Simulation summary

formula; space group; system; method; remark; result; experiment
W3TiSi2C6; P31m; -; DFT-r2SCAN; -; atomic volume 12.1 A^3/atom; -
Heusler ZrCo2Sn; Fm-3m; (110) surface, 6.6 Å film; r²SCAN+rVV10; doubtful; work function 4.13 eV; -
Ge-IV (1 1 0); -; 7.4 Å film, hydrogen-capped; DFT-PBEsol; -; ionization potential 4.45 eV; -
CaMnSi; P4/nmm; -; MACE-MPA-0 (machine-learned potential); -; atomic volume 20.0 A^3/atom; volume = 20.82 Å³/atom (diffraction)